Calculated properties

| Crystal | Space group | Method | Result | experiment |
|---|---|---|---|---|
| rhombohedral BP | R3̄m | PBE | ρ_calc 2.940 g/cm3; ⟨dNN⟩ 1.869 angstrom; unit cell dimension a 3.219 angstrom; lattice parameter c 15.77 angstrom; avg. NN distance at the B site (4 neighbors) 1.916 angstrom | BP (sphalerite, F-43m): density 2.9 g/cm³ (low-temperature form) |
| orthorhombic K₃RbF₄ | Cmmm | PBE | ρ_calc 2.781 g/cm3; ⟨dNN⟩ 2.726 angstrom; unit cell dimension a 7.784 angstrom; cell length b 11.00 angstrom; lattice parameter c 3.887 angstrom; avg. NN distance at the K site (6 neighbors) 2.734 angstrom | - |
| NaDyS2 | R-3m | PBE | ρ_calc 4.505 g/cm3; ⟨dNN⟩ 2.801 angstrom; unit cell dimension a 3.989 angstrom; lattice parameter c 20.03 angstrom; avg. NN distance at the Na site (6 neighbors) 2.939 angstrom | a = 3.978, c = 19.92 Å (α-NaFeO2 type, X-ray diffraction) |
| monoclinic Cd₄GeS₆ | Cc | PBEsol | ρ_calc 4.699 g/cm3; ⟨dNN⟩ 2.381 angstrom; unit cell dimension a 12.30 angstrom; cell length b 7.086 angstrom; lattice parameter c 12.34 angstrom; lattice angle β of the conventional cell 110.1 deg | density 4.67 g/cm³ (monoclinic, calculated from X-ray cell), a = 12.326, b = 7.088, c = 12.365 Å (293 K, X-ray diffraction, on the paper's own axes) |
| fluorite-type PtAl₂ | Fm3̄m | PBE | ρ_calc 7.876 g/cm3; ⟨dNN⟩ 2.574 angstrom; unit cell dimension a 5.944 angstrom; avg. NN distance at the Al site (4 neighbors) 2.574 angstrom | density 7.963 g/cm³ (X-ray), a = 5.921 Å (CaF2 type) |
| trigonal Ge₃S₄Se₂ | P3̄m1 | PBE+D3(BJ) | ρ_calc 4.576 g/cm3; ⟨dNN⟩ 2.468 angstrom; unit cell dimension a 3.469 angstrom; lattice parameter c 17.55 angstrom; avg. NN distance at the Ge site (6 neighbors) 2.469 angstrom | - |
| monoclinic Ta₃Nb₄P₇ | C2/m | PBEsol | ρ_calc 8.633 g/cm3; ⟨dNN⟩ 2.464 angstrom; unit cell dimension a 17.43 angstrom; cell length b 3.260 angstrom; lattice parameter c 8.649 angstrom; lattice angle β of the conventional cell 117.7 deg | - |
| hcp Ta | P63/mmc | PBEsol | ρ_calc 16.57 g/cm3; ⟨dNN⟩ 2.870 angstrom; unit cell dimension a 2.870 angstrom; lattice parameter c 5.086 angstrom; avg. NN distance at the Ta site (12 neighbors) 2.952 angstrom | Ta (Im-3m): density 16600 kg/m³ (at STP) |
| tetragonal Ce₂HfO₆ | I4/mmm | PBEsol | ρ_calc 8.377 g/cm3; ⟨dNN⟩ 2.263 angstrom; unit cell dimension a 3.719 angstrom; lattice parameter c 15.90 angstrom; shortest Hf nearest-neighbor distance 2.225 angstrom | - |
| Sn2SeTe | C2/m | PBEsol | ρ_calc 6.443 g/cm3; ⟨dNN⟩ 3.019 angstrom; unit cell dimension a 14.42 angstrom; cell length b 4.329 angstrom; lattice parameter c 7.436 angstrom; lattice angle β of the conventional cell 99.53 deg | - |
| hexagonal MoC | P6₃/mmc | LDA | ρ_calc 7.747 g/cm3; ⟨dNN⟩ 2.045 angstrom; unit cell dimension a 3.542 angstrom; lattice parameter c 4.260 angstrom; shortest Mo nearest-neighbor distance 2.045 angstrom | MoC (phase not stated): density 8.78 g/cm³ (293 K, theoretical, from lattice parameters) |
| trigonal MoNb₂N₃ | P3̄m1 | PBE | ρ_calc 8.462 g/cm3; ⟨dNN⟩ 2.190 angstrom; unit cell dimension a 3.126 angstrom; lattice parameter c 15.02 angstrom; avg. NN distance at the Mo site (6 neighbors) 2.189 angstrom | - |